Simulation summary

Compound & Symmetry & System & Method & Remark & Result & experiment \\
\hline
AlTiTaO6 & P42nm & - & r²SCAN & has imaginary modes & most imaginary phonon frequency -35 cm-1; highest phonon frequency 862 cm-1 & - \\
CdIn$_2$SnAs$_4$ & I$\bar{4}$2m & at 300 kelvin & r2SCAN+rVV10 & - & frequency below which heat is carried in 100 nm grains (50%) 46 cm-1; frequency below which heat is carried in 100 nm grains (90%) 113 cm-1 & - \\
BaRu(AsO$_4$)$_2$ & P$\bar{3}$ & - & r²SCAN & - & vibrational free energy (50 K) 70 meV/atom; vibrational free energy (100 K) 68 meV/atom; vibrational free energy (200 K) 56 meV/atom; vibrational free energy (298 K) 37 meV/atom; vibrational free energy (600 K) -55 meV/atom; vibrational free energy (1000 K) -232 meV/atom & - \\
AgBiP$_2$S$_6$ & P$\bar{1}$ & - & r2SCAN + SOC & The undoped crystal's own electrons and holes change the coefficient by 10 μV/K or more up to 10¹⁸ per cm³ at 900 K, and the second set's often at heavier doping and lower temperature too. Those values hang on the gap, and on giving electrons and holes the same relaxation time. r2SCAN usually makes a gap too narrow. HSE06 gives these bands a gap of 1.56 eV & undoped carriers of each sign (600 K) 5e+15 per cm³; undoped carriers of each sign (900 K) 3.1e+17 per cm³ & - \\
AgGa(SeO$_4$)$_2$ & C2/m & at 300 kelvin & r²SCAN & - & median speed (heat carriers along the best direction) 1.9 km/s; median lifetime (heat carriers along the best direction) 0.79 ps & - \\
CsVN2 & Fd-3m & at 300 K & r²SCAN & - & cubic forces at classical thermal displacements percent of harmonic 15; four phonon percent of heat carrying phonons scattering 17; tunnelling percent of conductivity 15 & - \\
Cu$_2$HgGeTe$_2$Se$_2$ & C2 & - & r2SCAN + SOC & The undoped crystal's own electrons and holes change the coefficient by 10 μV/K or more up to 10¹⁹ per cm³ at 300 K, up to 10²⁰ at 600 K and up to 10²⁰ at 900 K, and the second set's often at heavier doping and lower temperature too. Those values, of which some even have their sign reversed, hang on the overlap, and on giving electrons and holes the same relaxation time. r2SCAN can close a real gap. HSE06 gives these bands a gap of 0.34 eV & undoped Seebeck coefficient (third, 300 K) -84 μV/K; undoped Seebeck coefficient (third, 600 K) -72 μV/K; undoped Seebeck coefficient (third, 900 K) -50 μV/K & - \\
RbAg$_3$S$_2$ & C2/m & - & r²SCAN & - & rms displacement at 298 K (S, a) 0.133 Å; rms displacement at 298 K (S, b) 0.139 Å; rms displacement at 298 K (S, c) 0.147 Å & - \\
dimagnesium carbide & Fm$\bar{3}$m & - & r²SCAN & - & isochoric specific heat at 298 K 0.971 J/(g K) & - \\
ordered Cd$_{0.5}$Zn$_{0.5}$S & Pna2$_1$ & - & r²SCAN & - & nearest neighbours (Zn–S) 2.33 Å; nearest neighbours (Cd–S) 2.54 Å & - \\
Ag$_6$SeSF$_2$ & P1 & - & HSE06 + SOC & - & undoped Seebeck coefficient (best conducting, 900 K) -160 μV/K; undoped Seebeck coefficient (second, 900 K) -339 μV/K; undoped Seebeck coefficient (third, 900 K) -538 μV/K & - \\
praseodymium oxytelluride & I4/mmm & - & r²SCAN & - & mean on site force constant (Pr) 192 N/m; mean on site force constant (O) 159 N/m; mean on site force constant (Te) 55 N/m & - \\
YGaO3 & P63/mmc & - & r²SCAN & - & highest polar longitudinal frequency 729 cm-1 & - \\
γ-lithium metaborate & - & - & r²SCAN & - & largest longitudinal e 0.52 C/m²; largest longitudinal d 2.3 pC/N; largest shear d 11.4 pC/N; size of hydrostatic d 0.0 pC/N; largest longitudinal g 32.9 mV m/N; largest thickness coupling k2 1.0 % & - \\
Fe2(SeO3)3 & P63/m & - & r2SCAN+U & - & volume 14.4 Å³/atom & volume 14.04 Å³/atom (293 K, diffraction) \\
PtAg$_3$ & Pm$\bar{3}$m & - & r²SCAN & - & plasma energy 7.1 eV; root mean square Fermi speed 1.01 ×10⁶ m/s; states of both spins at Fermi level 0.32 per eV per atom; electron phonon coupling lambda 0.12; transport electron phonon coupling 0.12; phonon energy below which half of the transport coupling lies 13 meV & - \\